Computed values

Within DFT (PBE), MgNiO2 (R-3m) is found to have a maximum spin magnetic moment on a single atom of 1.584 Bohr magnetons.
Within DFT (r2SCAN), AuNiF3 (R-3) is found to have a maximum spin magnetic moment on a single atom of 1.740 Bohr magnetons.
EuRhTl2Si2 (Imma) was studied in PBE+U, where its maximum spin magnetic moment on a single atom equals 6.750 Bohr magnetons.
CrSnF6 (R-3) was studied in DFT (PBEsol) (remark: doubtful), where its maximum spin magnetic moment on a single atom equals 2.921 Bohr magnetons.
Within PBE+U, Cs2F12Fe3Hf (C2/m) is found to have a maximum spin magnetic moment on a single atom of 3.780 Bohr magnetons.
NiO (nickel(II) oxide) (R-3m) was studied in hybrid DFT (HSE06), where its maximum spin magnetic moment on a single atom equals 1.643 Bohr magnetons. Experiment gives it an ordered moment of 1.94 μB (for Ni, 2 K, neutron powder diffraction).
Within DFT (PBE), Al7Fe2Sr3 (R-3m) is found to have a maximum spin magnetic moment on a single atom of 2.140 Bohr magnetons.
Ba3Re2NiO9 (P63/mmc) was studied in PBE+U, where its maximum spin magnetic moment on a single atom equals 1.820 Bohr magnetons.
Within DFT (r2SCAN), K3MoF6 (potassium hexafluoromolybdate(III)) (Fm-3m) (at 15 GPa) is found to have a maximum spin magnetic moment on a single atom of 2.530 Bohr magnetons.
B2FFeO4 (P1) was studied in PBE+U, where its maximum spin magnetic moment on a single atom equals 4.320 Bohr magnetons.
KCrS2 (R-3m) was studied in PBEsol+U, where its maximum spin magnetic moment on a single atom equals 3.100 Bohr magnetons. Experiment gives it an ordered moment of 3.04 μB (powder, for Cr, neutron diffraction).
EuGaSi3Y (Pnma) was studied in PBE+U, where its maximum spin magnetic moment on a single atom equals 6.670 Bohr magnetons.
Within PBE+U, Nb2CrO6 (P42/mnm) is found to have a maximum spin magnetic moment on a single atom of 3.170 Bohr magnetons.
Within DFT (PBEsol), Y2Mn2O7 (Fd-3m) (-2.25% uniaxial strain along [001]) is found to have a maximum spin magnetic moment on a single atom of 2.469 Bohr magnetons, an energy difference ΔE with respect to the unstrained lattice of 4.933 meV per atom and a uniaxial stress (tension positive) of -6.337 GPa.
CsFePO4 (Pna21) was studied in PBE+U, where its maximum spin magnetic moment on a single atom equals 3.720 Bohr magnetons.
Within DFT (PBE), BaFe2HfO6 (R3) ((10-10)-plane biaxial strain: +1%) is found to have a maximum spin magnetic moment on a single atom of 3.746 Bohr magnetons, an energy difference ΔE with respect to the unstrained lattice of 1.291 meV per atom and an average in-plane stress (σxx + σyy)/2 (tensile > 0) of 1.712 GPa.
CoF4Rb (Amm2) was studied in PBE+U, where its maximum spin magnetic moment on a single atom equals 3.270 Bohr magnetons.
Within DFT (PBE), CuO2Zn (Cm) (remark: doubtful) is found to have a maximum spin magnetic moment on a single atom of 0.359 Bohr magnetons.
Within LDA+U, BiFeO3 (R3c) (+0.5% biaxial strain in the (0001) plane) (remark: not the ground state) is found to have a maximum spin magnetic moment on a single atom of 4.146 Bohr magnetons. Experimentally, unstrained BiFeO3 (rhombohedrally distorted perovskite, R3c) has an ordered moment of 4.11 μB (single crystal, for Fe).
Within DFT (PBE), Cu2Mg6Ni3Zn2 (I-43m) is found to have a maximum spin magnetic moment on a single atom of 0.000 Bohr magnetons.
HfO4V (Pmmn) (at 8 GPa) was studied in DFT (PBEsol), where its maximum spin magnetic moment on a single atom equals 1.073 Bohr magnetons.
A nanosheet of F12MnSb2 was studied in r²SCAN+rVV10, where its maximum spin magnetic moment on a single atom equals 4.254 Bohr magnetons.
A sheet of TiCl3 was studied in hybrid DFT (HSE06), where its maximum spin magnetic moment on a single atom equals 0.892 Bohr magnetons.
CrVO4-type O4PV ((001)-plane biaxial strain: -1.5%) was studied in DFT (r2SCAN), where its maximum spin magnetic moment on a single atom equals 1.887 Bohr magnetons, its energy difference ΔE with respect to the unstrained lattice equals 4.591 meV per atom and its average in-plane stress (σxx + σyy)/2 (tensile > 0) equals -4.178 GPa. Experiment gives O4PV (Cmcm) an ordered moment of 0.8 μB (for V, at 2 K, by neutron diffraction, on a powder).
Within PBE+U, Gd2Mn3Ru (Ama2) is found to have a maximum spin magnetic moment on a single atom of 6.980 Bohr magnetons.
Within PBE+U, F5Li2Ni (C2/c) is found to have a maximum spin magnetic moment on a single atom of 1.040 Bohr magnetons.
TiPtSe2Te2 (P-3m1) (at 1 GPa) was studied in hybrid DFT (HSE06), where its maximum spin magnetic moment on a single atom equals 0.219 Bohr magnetons.
O8V2W (Cm) was studied in DFT (r2SCAN), where its maximum spin magnetic moment on a single atom equals 0.000 Bohr magnetons.
FeIrO6Sr3 (R-3c) was studied in DFT (PBE), where its maximum spin magnetic moment on a single atom equals 3.790 Bohr magnetons.
Within DFT (r2SCAN), BKNiO3 (P2_12_12_1) is found to have a maximum spin magnetic moment on a single atom of 1.640 Bohr magnetons.
Within DFT (PBE), BiFeO2S (P4mm) is found to have a maximum spin magnetic moment on a single atom of 3.385 Bohr magnetons.
Ba3FeNiO6 (R-3c) was studied in PBE+U, where its maximum spin magnetic moment on a single atom equals 4.230 Bohr magnetons.